{"compound": "InAl4Sb5", "space_group": "Cm", "system": "neutral Al vacancy (site 1 of 4), 30-atom cell", "method": "DFT-HSE06", "remark": "doubtful", "calculated largest E_g near the Fermi energy [eV]": 0.789, "net spin magnetisation per cell [Bohr magnetons]": 0.005, "maximum site-projected spin moment [Bohr magnetons]": 0.004}
{"compound": "carborundum (SiC)", "space_group": "R3m", "system": "Al incorporated on the Si sublattice, 1-in-16 doping, with -1% equibiaxial strain parallel to (111)", "method": "PBEsol+D3(BJ)", "calculated largest E_g near the Fermi energy [eV]": 1.165, "calculated E_LUMO − E_HOMO [eV]": 0.000, "experimental value": "undoped SiC (6H, P63mc): band gap = 3.02 eV"}
{"compound": "GeSi2N4", "space_group": "Pm", "system": "Sb incorporated on the Ge sublattice (site 2 of 2), 1 of 4 replaced", "method": "DFT-PBEsol", "calculated largest E_g near the Fermi energy [eV]": 1.782, "calculated E_LUMO − E_HOMO [eV]": 0.000}
{"compound": "YSi2TaO8", "space_group": "I-4m2", "method": "HSE06@PBE", "calculated largest E_g near the Fermi energy [eV]": 5.318, "calculated E_LUMO − E_HOMO [eV]": 5.318}
{"compound": "AlIn3P4", "space_group": "P-43m", "system": "neutral In-on-P antisite defect, 32-site supercell", "method": "DFT-HSE06", "remark": "doubtful", "calculated largest E_g near the Fermi energy [eV]": 0.307, "experimental value": "AlIn3P4 (alloy, P63mc): band gap = 2.05 eV (nanostructure, 300 K, cathodoluminescence)"}
{"compound": "InGaSe2", "system": "neutral Se vacancy (next to 3 Ga) in a sheet, under +2% of biaxial strain in its plane, 36-atom cell", "method": "HSE06@PBE", "calculated largest E_g near the Fermi energy [eV]": 0.864, "calculated E_LUMO − E_HOMO [eV]": 0.864}
{"compound": "Mg2CdZnO4", "space_group": "Pm", "system": "neutral Mg-on-Zn antisite defect, 32-site supercell", "method": "DFT-PBE", "calculated largest E_g near the Fermi energy [eV]": 1.297, "calculated E_LUMO − E_HOMO [eV]": 1.297}
{"compound": "Ga2AlPAs2", "space_group": "I-4m2", "system": "neutral Al-on-Ga antisite defect, 30-site supercell", "method": "DFT-PBEsol", "calculated largest E_g near the Fermi energy [eV]": 1.355, "calculated E_LUMO − E_HOMO [eV]": 1.355}
{"compound": "LuAl3O6", "space_group": "R3", "method": "PBE+D3", "calculated largest E_g near the Fermi energy [eV]": 5.156, "calculated E_LUMO − E_HOMO [eV]": 5.156}
{"compound": "cinnabar mercury(II) telluride", "system": "I incorporated on the Te sublattice, 1 of 12 replaced", "method": "r2SCAN+D4", "calculated largest E_g near the Fermi energy [eV]": 0.580, "calculated E_LUMO − E_HOMO [eV]": 0.000, "experimental value": "undoped HgTe (F-43m): band gap = 0.0 eV (300 K)"}
{"compound": "Pt4S4TeSe3", "system": "Ga incorporated on the Pt sublattice (next to 3 S and 3 Se) in a sheet, 25% Ga doping", "method": "DFT-r2SCAN", "calculated largest E_g near the Fermi energy [eV]": 1.065, "calculated E_LUMO − E_HOMO [eV]": 0.000}
{"compound": "TlGaSSe", "system": "two-dimensional structure", "method": "PBE+D3(BJ)", "calculated largest E_g near the Fermi energy [eV]": 0.427, "calculated E_LUMO − E_HOMO [eV]": 0.427}
{"compound": "MgScGaO4", "space_group": "R3m", "system": "Au incorporated on the Mg sublattice, 1 of 4 replaced", "method": "DFT-r2SCAN", "calculated largest E_g near the Fermi energy [eV]": 1.137, "calculated E_LUMO − E_HOMO [eV]": 0.470}
{"compound": "wurtzite gallium monoarsenide", "space_group": "P6_3mc", "system": "Fe incorporated on the Ga sublattice, 1 of 18 replaced", "method": "DFT-HSE06", "remark": "doubtful: the step to a band edge, which was taken from another method's bands, may not hold here", "calculated largest E_g near the Fermi energy [eV]": 0.435, "calculated E_LUMO − E_HOMO [eV]": 0.435, "experimental value": "undoped GaAs (phase not stated): band gap = 1.43 eV (near room temperature)"}
{"compound": "HfWO5", "space_group": "C2", "method": "DFT-PBEsol", "calculated largest E_g near the Fermi energy [eV]": 2.428, "calculated E_LUMO − E_HOMO [eV]": 2.428}
{"compound": "AlB2N2P", "space_group": "Cm", "system": "neutral P monovacancy, 36-site supercell", "method": "PBE+D3(BJ)", "calculated largest E_g near the Fermi energy [eV]": 0.693, "calculated E_LUMO − E_HOMO [eV]": 0.000}
{"compound": "Zn2Sn3O8", "space_group": "P63mc", "system": "Ga substituting for Zn (4-fold site), 1 in 4", "method": "SCAN", "calculated largest E_g near the Fermi energy [eV]": 1.434, "calculated E_LUMO − E_HOMO [eV]": 0.000}
{"compound": "Sb2SSeI2", "space_group": "P21/m", "method": "PBE+D3(BJ)", "calculated largest E_g near the Fermi energy [eV]": 1.357, "calculated E_LUMO − E_HOMO [eV]": 1.357}
{"compound": "InGa5Sc2N8", "space_group": "P-42m", "method": "DFT-PBEsol", "calculated largest E_g near the Fermi energy [eV]": 2.016, "calculated E_LUMO − E_HOMO [eV]": 2.016}
{"compound": "zinc thioindate (ZnIn2S4)", "system": "Al incorporated on the Zn sublattice in a sheet, 1 of 4 replaced", "method": "DFT-PBEsol", "remark": "doubtful", "calculated largest E_g near the Fermi energy [eV]": 0.605}
{"compound": "LaBi2FeO6", "space_group": "R3", "system": "neutral O monovacancy (4-fold site), 30-site supercell", "method": "DFT-HSE06", "remark": "doubtful", "calculated largest E_g near the Fermi energy [eV]": 1.009}
{"compound": "Si5GeN8", "space_group": "Pm", "method": "DFT (LDA)", "calculated largest E_g near the Fermi energy [eV]": 3.888, "calculated E_LUMO − E_HOMO [eV]": 3.888}
{"compound": "tetragonal lanthanum orthovanadate", "space_group": "I4_1/amd", "method": "DFT-HSE06", "calculated largest E_g near the Fermi energy [eV]": 4.535, "calculated E_LUMO − E_HOMO [eV]": 4.535, "experimental value": "LaVO4 (P21/c): optical gap = 3.4 eV (roughly, from a Tauc plot that assumes an indirect gap, at room temperature, by diffuse reflectance, on a polycrystal)"}
{"compound": "Zn2SSe", "space_group": "P-4m2", "system": "neutral Se monovacancy, 32-atom supercell at +3% (001) epitaxial strain", "method": "SCAN", "calculated largest E_g near the Fermi energy [eV]": 1.962, "calculated E_LUMO − E_HOMO [eV]": 1.962}